With DFT (PBEsol), we obtain for Pt₅Ga₃ in Pbam, #55 (-2% uniaxial strain along [001]) a mean atomic volume of 14.6 Å³ per atom. Experiment gives unstrained Pt5Ga3 (Cmmm) a volume of 14.74 Å³/atom (diffraction). With optB86b-vdW, we obtain for Mo₂Co₅Rh in Amm2, #38 a net magnetic moment μ of 0.20 μ_B/atom. Calculations on 2H-silver aluminum oxide (+2.4% biaxial strain in the (11-20) plane) with HSE06+BSE yield a reflectivity at 589 nm of 18.10 % and an index of refraction at 589 nm of 2.481. With DFT (PBEsol), we obtain for CaCo7O12 in Im-3 (remark: not the ground state) a crystal density of 6.137 g/cm3, a mean nearest-neighbor separation of 1.870 Å, a length of lattice vector a of 7.039 Å and an average Co-site bond length (first coordination sphere) of 1.863 Å.